Simulation summary

Calculations on Ce₃EuErN₅ (space group P2₁/m, #11) with r²SCAN (remark: 4f moments left out; the magnetic order is undecided) yield a largest site-resolved magnetic moment of 6.50 μ_B and a lowest energy among non-FM spin configurations, referenced to FM of 4 meV per magnetic atom. Calculations on LaAl₄Si₃ (space group P1̄, #2) with r²SCAN yield a V/N of 21.7 Å³ per atom. With r²SCAN+rVV10, we obtain for Cu₂RuS₃ (space group Cc, #9) a formation energy per atom of -0.31 eV per atom. Measurements on ZnMoO4 (P2/c) find an optical gap of 3.17 eV (at an unstated temperature, by optical absorption, on a powder of microcrystals). Calculations on ZnMoO₄ (space group P6₃mc, #186) with HSE06 yield a calculated VBM–CBM gap of 6.05 eV.